Crystal	Symmetry	System	Functional	Remark	Result	measured
La₂Al₃Ga	#25	on the lattice of La2Al3Si	DFT (PBEsol)	-	calculated bandgap 0.00 eV	-
Lu₃Pd₆AgAu₂	#12	-	PET-OMat-S (machine-learned potential)	-	average volume per atom 17.5 A^3/atom	-
MnSi2	P6422	-	DFT (PBEsol)	-	average volume per atom 11.5 A^3/atom	-
Ta₂Nb₃V	#166	-	mBEEF	-	electronic density of states near the Fermi level (within about 0.2 eV) 0.891 states/eV per atom	-
Ti₅VC₃N₃	#156	-	HISS	-	electronic density of states near the Fermi level (within about 0.4 eV) 0.249 states/eV per atom	-
IrCuZnAl	#119	-	DFT (LDA)	-	electronic density of states near the Fermi level (within about 0.2 eV) 0.298 states/eV per atom; Fermi velocity averaged over the Fermi surface 7.467 10⁵ m/s	-
CaAl2Ge2	C2/m	-	hybrid DFT (HSE06)	-	average volume per atom 21.7 A^3/atom	CaAl2Ge2 (P-3m1): volume 21.68 Å³/atom (293 K, diffraction)
MgCaScIn	#216	-	hybrid DFT (HSE06)	-	stiffness matrix element C44 49.86 GPa; Poisson's ratio (Hill) 0.230; aggregate compressional wave velocity VP 4.874 km/s; polycrystalline transverse sound velocity 2.888 km/s; Debye temperature ΘD from the average sound velocity 323.9 K	-
Bi₄Al₃GaO₁₂	#2	-	DFT (PBEsol)	without LO-TO splitting	top zone-centre optical mode 683 cm-1	-
Ti₂Ru₃Al	#123	-	MS2	-	formation enthalpy -0.81 eV/atom	-
cubic manganese hexafluorozirconate	#225	+0.5% biaxial strain in the (001) plane	DFT (r2SCAN)	without LO-TO splitting	top zone-centre optical mode 633 cm-1	-
In₂Ga₂S₃Se	#160	-	HSE06+D3(BJ)	-	calculated minimum direct energy gap 1.690 eV	-
Sr₂RuGaO₆	#225	-	SevenNet-0 (machine-learned potential)	not the ground state	Hill shear modulus 68.94 GPa; Young's modulus (Voigt–Reuss–Hill average) 178.8 GPa; stiffness matrix element C11 220.9 GPa; stiffness matrix element C12 110.0 GPa; stiffness matrix element C44 79.73 GPa; Poisson's ratio (Hill) 0.297	-
RbLi2F3	Immm	-	HISS	-	calculated minimum direct energy gap 10.79 eV	-
Si₃Ge₇	#160	-2% biaxial strain in the (0001) plane	DFT (r2SCAN)	-	ΔE vs. the undeformed cell 11.31 meV/atom; direction-averaged in-plane stress σip (positive for tension) -4.281 GPa	-
SnVGe₂	#26	-	DFT (r2SCAN)	without LO-TO splitting	top zone-centre optical mode 312 cm-1	-
B₆As₅N	#157	-	DFT (r2SCAN)	-	calculated bandgap 1.06 eV	-
Cd₂Mg₅O₇	#160	-	MACE-MPA-0+D3(BJ) (machine-learned potential)	-	lowest zone-centre optic mode frequency (negative when imaginary) 34.14 cm-1	-
Ba₃MgO₄	#221	-	DFT (PBEsol)	doubtful: the cell and its end members may not have kept one structure	ΔH_mix relative to MgO (Fm3̄m) and BaO (Fm3̄m) 352.5 meV/atom	-
Ba₂ZnCdSn₂	#12	-	r2SCAN+SOC	doubtful: it includes the strain energy of another functional's geometry	ΔH_mix relative to BaZnSn (P63/mmc) and BaCdSn (P63/mmc) 4.785 meV/atom	-
BaMgOS	#186	-	DFT (PBEsol)	-	stiffness matrix element C13 42.71 GPa; stiffness matrix element C33 77.69 GPa; stiffness matrix element C44 29.60 GPa; Poisson's ratio (Hill) 0.315; aggregate compressional wave velocity VP 4.813 km/s; polycrystalline transverse sound velocity 2.504 km/s	-
Cd₂HgMgS₄	#160	-	hybrid DFT (HSE06)	-	calculated bandgap 1.76 eV	-
RhCu	P4/nmm	-	DFT (r2SCAN)	-	average volume per atom 12.8 A^3/atom	-
B2 nickel monoaluminide	-	+3% shear strain between [110] and [001]	PBEsol+DMFT	-	largest lasting magnetic moment of any d shell in the paramagnetic regime 0.037 μ_B; largest instantaneous d-shell magnetic moment 0.930 μ_B; QP mass enhancement 1.158	-
RbTlIn₂Cl₄	#10	-	r2SCAN+rVV10	-	formation enthalpy -1.32 eV/atom	-
Hf₆SeS₅	#189	-	PET-MAD-S 1.6 (machine-learned potential)	-	Hill shear modulus 104.2 GPa; Young's modulus (Voigt–Reuss–Hill average) 255.7 GPa; highest Γ-point phonon frequency of the simulation cell 355.5 cm-1; ΔH_mix relative to HfSe (P63/mmc) and HfS (P63/mmc) 9.992 meV/atom; Poisson's ratio (Hill) 0.227; aggregate compressional wave velocity VP 5.302 km/s	-
MoNi	#51	-	DFT (r2SCAN)	-	density 9.972 g/cm3; mean distance to the closest neighbouring atom 2.583 Å; cell length a 4.251 Å; b-axis lattice constant 2.605 Å; unit cell dimension c 4.652 Å; mean distance d_avg of the 12 nearest atoms from the Ni site 2.623 Å	-
potassium metaaluminate (KAlO₂)	#194	-	MACE-MPA-0 (machine-learned potential)	-	formation enthalpy -2.46 eV/atom	KAlO2 (Pbca): formation enthalpy -1141 kJ/mol (298 K)
Si₃Ni₂	#139	-	DFT (LDA)	doubtful: it includes the strain energy of another functional's geometry	formation enthalpy -0.24 eV/atom	-
Ru₃AgCu₂	#123	-	WC	-	electronic density of states near the Fermi level (within about 0.2 eV) 1.417 states/eV per atom	-
Rb2Ag2SeTe	P-6m2	-	PET-OMAD-S (machine-learned potential)	without LO-TO splitting	top zone-centre optical mode 168 cm-1	-
Au₂CdI₄	#111	-	DFT (LDA)	-	formation enthalpy -0.45 eV/atom	-